Ag (#166) / PET-OMAD-S (machine-learned potential) / mean atomic volume: 16.6 Å³/atom; vs measured: Ag (Fm-3m): volume = 16.87 Å³/atom (diffraction)
monoclinic AgSbS₂ (#15), +2.4% biaxial strain parallel to (100) / DFT (PBEsol) / mean atomic volume: 22.6 Å³/atom; vs measured: unstrained AgSbS2 (C2/c): volume = 23.17 Å³/atom (diffraction)
C₈H₂₀Cu₂I₂N₄S₄ (#2) / rVV10 / mean atomic volume: 12.2 Å³/atom; vs measured: volume = 12.75 Å³/atom (296 K, diffraction)
KBe₂F₅ (#5), +0.5% strain applied along the [001] axis / DFT (PBEsol) / mean atomic volume: 13.4 Å³/atom
Cu₂MgCl₄ (#5) / DFT (PBEsol) / mean atomic volume: 21.5 Å³/atom
Pb₄GeS₂Se₃ (#166) / DFT (PBEsol) / mean atomic volume: 25.9 Å³/atom
Au₂AgPd₂Zn₂ (#12) / TM / mean atomic volume: 15.3 Å³/atom
rutile MgF₂ (#136), -2% biaxial strain parallel to (001) / CHGNet 0.3.0 (machine-learned potential) / mean atomic volume: 11.0 Å³/atom; vs measured: unstrained MgF2 (P42/mnm): volume = 10.88 Å³/atom (diffraction)
HfNb₂Si₃Ge₃ (#5) / r2SCAN meta-GGA / mean atomic volume: 15.8 Å³/atom
ordered SnS₀.₇₅Te₀.₂₅ (#38) / DFT (PBEsol) / mean atomic volume: 25.6 Å³/atom
Fe₃GaCd₂ (#123) / SevenNet-l3i5 (machine-learned potential) / mean atomic volume: 14.6 Å³/atom
Ba2TeSe (P4/mmm) / SCAN0 / mean atomic volume: 34.5 Å³/atom
Zn3SiO2F6 (P-3m1) / SCAN+rVV10 / mean atomic volume: 11.9 Å³/atom
B4 ZnO, +2.4% biaxial strain parallel to (10-10) / SCAN+rVV10 / mean atomic volume: 12.0 Å³/atom; vs measured: unstrained ZnO (P63mc): volume = 11.80 Å³/atom (diffraction)
In₂AlSb₃ (#65) / SevenNet-l3i5 (machine-learned potential) / mean atomic volume: 27.3 Å³/atom
ordered Ta₀.₅Nb₀.₅Sn₂ (#97), +3% biaxial strain parallel to (110) / HSE12s / mean atomic volume: 23.1 Å³/atom
Ti₂AlRuN₄ (#187) / HSE03 / mean atomic volume: 9.4 Å³/atom
Ag3SeH (Pm-3m) / PET-MAD-S 1.6 (machine-learned potential) / mean atomic volume: 15.6 Å³/atom
In₁₂C₂P₃N (#1), +2.4% biaxial strain parallel to (001) / MACE-MPA-0 (machine-learned potential) / mean atomic volume: 22.1 Å³/atom
Pd₄AgGa (#65) / MACE-MPA-0 (machine-learned potential) / mean atomic volume: 15.6 Å³/atom
Ti₂ZrSe₅Te (#156), -3% biaxial strain parallel to (0001) / rev-vdW-DF2 / mean atomic volume: 22.5 Å³/atom
beta-PbO2 (P42/mnm), +0.5% biaxial strain in the (110) plane / MACE-MPA-0 (machine-learned potential) / mean atomic volume: 15.0 Å³/atom; vs measured: unstrained PbO2 (P42/mnm): volume = 13.87 Å³/atom (diffraction)
CdSiSbAs (#24) / DFT (PBEsol) / mean atomic volume: 26.7 Å³/atom
perovskite CdTiO₃ (#62), -0.8% strain applied along the [001] axis / PET-OMAD-S (machine-learned potential) / mean atomic volume: 10.9 Å³/atom; vs measured: unstrained CdTiO3 (Pna21): volume = 11.03 Å³/atom (diffraction)
C₂H₁₈CdN₂O₁₂S₂ (#2), P = 1 GPa / r2SCAN+rVV10+SOC / mean atomic volume: 8.5 Å³/atom; vs measured: C2H18CdN2O12S2 (P-1) at ambient pressure: volume = 9.09 Å³/atom (293 K, diffraction)
ZrSnSSe3 (Cm), -0.8% biaxial strain in the (100) plane / rev-vdW-DF2 / mean atomic volume: 25.6 Å³/atom
NbMoIr₂Co₄ (#65) / DFT (PBEsol) / mean atomic volume: 12.5 Å³/atom
In₅N₂P₂Sb (#160), P = 2 GPa / BEEF-vdW / mean atomic volume: 23.3 Å³/atom
HfZr₂Rh₃ (#71), -0.5% biaxial strain parallel to (001) / OFR2 / mean atomic volume: 17.5 Å³/atom
ordered MgSe₀.₅S₀.₅ (#115), -2% strain applied along the [100] axis / PBEsol+D3(BJ) / mean atomic volume: 23.4 Å³/atom
CaIrNi (#74) / BLYP / mean atomic volume: 17.5 Å³/atom
In₃S₄ (#65) / r2SCAN meta-GGA / mean atomic volume: 22.7 Å³/atom; vs measured: In3S4 (Fd-3m): volume = 22.02 Å³/atom (diffraction)